DFT results

Compound & Symmetry & System & experiment & Theory & Remark & Result \\
\hline
2H-tungsten ditelluride & P6$_{3}$/mmc & atomically thin sheet, 3-layer & WTe2 (1T'): band gap 0.06 eV (monolayer, film, epitaxial, approximate, spin-orbit gap, STS and ARPES) & B3LYP & - & theoretical electronic band gap 1.79 eV \\
intermetallic TaWMo$_{2}$ & Fm-3m & - & - & DFT (PBEsol) & - & V/N 15.9 Å³ per atom \\
Al2Cu & P-3m1 & Sn substituting for Al, under +2% of biaxial strain in the (0001) plane ({111} on the underlying cubic axes), 1 in 18 & - & DFT (PBE) & doubtful: it includes the strain energy of another functional's geometry & substitutional energy 0.84 eV \\
In2GaAl3Sb5As & Cm & - & - & optB88-vdW & - & V/N 31.3 Å³ per atom \\
AlGa$_{2}$As$_{3}$ (aluminum gallium arsenide) & Cm & - & - & GFN1-xTB (tight binding) & - & Hill shear modulus 28.41 GPa; Young's modulus (Voigt–Reuss–Hill average) 73.38 GPa \\
W2Se3Te & P3m1 & Bi substituting for W (next to 6 Se), 1 in 8 & - & rev-vdW-DF2 & - & theoretical largest gap near E$_{F}$ 0.360 eV; theoretical HOMO-LUMO gap 0.000 eV \\
intermetallic Ti$_{4}$Nb$_{3}$Al$_{9}$ & P4/mmm & point defect $\mathrm{Nb_{Al}}$ (q = 0) (next to 8 Al and 4 Ti), 32-atom simulation cell & - & r2SCAN meta-GGA & - & mean radial displacement of the defect's first coordination shell (positive outward) 0.032 Å; maximum atomic displacement in the host lattice 0.109 Å \\
CaAl$_{2}$Ge$_{2}$ (calcium aluminum germanide) & P-3m1 & - & - & PET-MAD-S 1.6 (machine-learned potential) & - & formation energy from the elements -0.48 eV per atom \\
intermetallic LiSn (110) surface & P2/m & film 8.1 angstroms in thickness & - & DFT (PBE) & - & average nearest-neighbor distance 2.976 Å; separation of the film's two opposite outermost atomic planes 6.736 Å; shortest interatomic distance 2.925 Å \\
WVSeS$_{3}$ & - & atomically thin sheet & - & DFT (PBEsol) & - & density of electronic states g(E) within roughly 0.4 eV on either side of the Fermi level 0.478 states/eV per atom; E$_{mix}$ (reference: WVS$_{4}$ and WVSe$_{4}$ sheets of the same type) 0.444 meV per atom \\
CaF2-type cobalt disilicide & - & - & volume 12.87 Å³/atom (diffraction) & DFT (PBEsol) & - & V/N 12.5 Å³ per atom \\
Ca$_{3}$Ag$_{3}$PAs$_{2}$ & P3 & point defect $\mathrm{As_{Ag}}$ (q = 0), pure-element reservoirs, 27-atom supercell & - & PBE+D3 & doubtful: it includes the strain energy of another functional's geometry & defect formation enthalpy ΔH$_{f}$ 1.70 eV \\